Calculated properties

compound	symmetry	system	method	remark	result	lab value
CdCu2GeS3Te	#8	-	DFT-PBEsol	-	ΘD (elastic) 270.4 K; orientationally averaged effective hole mass (harmonic average) 0.227 m_0	-
HfZr2Ag	P4/mmm	(110) surface, 8.9 Å film	DFT-r2SCAN	-	density of states N(E) averaged over approximately EF ± 0.2 eV 1.146 states/eV per atom	-
Mo2TaTi3	#123	-	EAM (force field)	-	Hill shear modulus 65.27 GPa; E_VRH 172.6 GPa; elastic stiffness c11 234.4 GPa; elastic stiffness c12 138.8 GPa; elastic stiffness c13 135.2 GPa; elastic stiffness c33 182.5 GPa	-
Nb3S4	#164	Nb-site Zr (ZrNb) (site 1 of 2), sublattice concentration 1/12	GFN1-xTB (tight binding)	-	density of states N(E) averaged over approximately EF ± 0.4 eV 1.105 states/eV per atom	-
CoRh2Ru	#166	-	DFT-PBEsol	-	formation energy from the elements 0.1 eV/atom	-
Al7Co3Ni4	#99	Al-site Fe (FeAl) (site 1 of 7), x_Fe = 14.3%	DFT-r2SCAN	doubtful: the cells may be in different spin or electronic states, so their differences needn't come from the stated change	density of states N(E) averaged over approximately EF ± 0.4 eV 0.518 states/eV per atom; total magnetic moment per cell 5.497 μ_B	-
Hf2NbO8Ti	#25	neutral O vacancy defect (VO) (site 5 of 8), supercell of 24 atoms	DFT-PBEsol	-	density of states N(E) averaged over approximately EF ± 0.4 eV 0.214 states/eV per atom	-
CaNi2P4	#70	(0 1 0) slab, 9.2-Å-thick slab	r2SCAN+rVV10	-	workfunction 4.1 eV	-
ordered Cs0.5K0.5Te0.5Se0.5	#156	-	DFT (LDA)	-	electron effective mass m* 0.25 m_0	-
ordered PbSe0.5Te0.5	#160	(11-20) slab, 4.3-Å-thick slab	DFT-HSE06	-	calculated smallest direct gap 1.724 eV	bulk PbSe0.5Te0.5 (alloy, Fm-3m): band gap = 0.3 eV (300 K, optical gap)
B4Co2Ta	#71	(0 0 1) slab, 18.5-Å-thick slab	r2SCAN+rVV10	-	calculated energy band gap 0.0 eV	-
PSe2Y3	#164	(11-20) slab, 8.0-Å-thick slab	rMS-RPBEl	-	workfunction 2.7 eV	-
Ti3AlC	Pm-3m	Ta substituting for Ti, 1 in 24	DFT-r2SCAN	-	substitutional energy 0.7 eV	-
CaTiSb2	R3m	(11-20) surface, 8.1 Å film	DFT-PBEsol	-	γ_surf 0.8 J/m²	-
In2Al4N3P3	P3m1	neutral Al vacancy (site 3 of 4), 48-atom cell	r2SCANh	doubtful	total magnetic moment per cell 0.500 μ_B; max. atomic spin moment ms 0.079 μ_B	-
HfW2C2	R-3m	neutral W-on-Hf antisite, 35-atom cell	DFT-PBEsol	-	density of states N(E) averaged over approximately EF ± 0.4 eV 0.432 states/eV per atom	-